First-principles data

| crystal | symmetry | case | method | remark | result | lab value |
|---|---|---|---|---|---|---|
| Ge1 Ni1 Pt1 Si1 | P21/m | cell parameters taken from PtPdGeSi | r²SCAN | - | density of states within about 0.2 eV of the Fermi level 0.368 states/eV per atom | - |
| ordered Sn0.625Si0.375 | P-43m | cell parameters taken from Sn5Ge3 | r²SCAN | - | calculated band gap 0.00 eV | - |
| Ge5As3 | P4/mmm | P4/mmm order with 58% unlike pairs | PBE | doubtful | density of states within about 0.2 eV of the Fermi level 0.503 states/eV per atom; energy relative to the Pm-3m order 8.609 meV/atom | - |
| AlN (aluminum nitride) | - | cell parameters taken from NbN | r²SCAN | doubtful | mean distance to the nearest neighbour 1.882 Å | - |
| ordered Hf0.25Ti0.75N | Cmmm | +3% (100) biaxial strain, out-of-plane dimension fixed | TPSS | - | density of states within about 0.2 eV of the Fermi level 0.448 states/eV per atom | - |
| LiNiAl2 | Fm-3m | - | WC | - | lowest optical phonon at the zone centre (negative if imaginary) 216.9 cm⁻¹ | - |
| ordered Sn0.5Si0.5Se2 | P-3m1 | - | PBE | - | calculated band gap 0.00 eV | - |
| B1 In1 Sb2 | P-4m2 | +2% (001) biaxial strain, out-of-plane dimension fixed | PBE | without LO-TO splitting | highest zone-center phonon 451 cm-1 | - |
| Bi2CoAlO6 (bismuth cobalt aluminum oxide) | P4/mmm | - | PBE | doubtful | density of states within about 0.2 eV of the Fermi level 0.170 states/eV per atom; spin polarisation near the Fermi level -5.89 %; largest spin moment on one atom 0.122 μB | - |
| Pb2BiTaO6 | R-3 | +2% uniaxial strain along [11-20] | PBE | - | electron effective mass 0.66 m_e | - |
| Co4N (cobalt nitride) | Pm-3m | spin-restricted | r2SCAN+rVV10 | - | density of states within about 0.4 eV of the Fermi level 2.123 states/eV per atom | - |
| rock-salt YSb | Fm-3m | - | PBEsol | - | formation energy -1.20 eV/atom | formation enthalpy -249.3 kJ/mol, or -1.292 eV/atom (powder, high-temperature direct synthesis calorimetry) |
| V2O3 | R-3m | +1.6% biaxial strain in the (0001) plane, other dimensions held | PET-MAD-S 1.6 (machine-learned potential) | - | energy relative to the unstrained cell 11.63 meV/atom; mean in-plane stress, positive in tension 6.165 GPa | - |
| Al4 As3 Ga2 Sb3 | Cm | +2.25% [100]/[010] shear strain | MACE-MPA-0 (machine-learned potential) | - | energy relative to the unstrained cell 1.583 meV/atom; shear stress 0.852 GPa | - |
| CaMgCd2Cl8 | P2/m | - | r2SCAN+D3(BJ) | - | electron effective mass 0.48 m_e | - |
| PtCo2NiSi4 (platinum cobalt nickel silicide) | Pm | - | PET-OMat-S (machine-learned potential) | - | lowest optical phonon at the zone centre (negative if imaginary) 114.2 cm⁻¹ | - |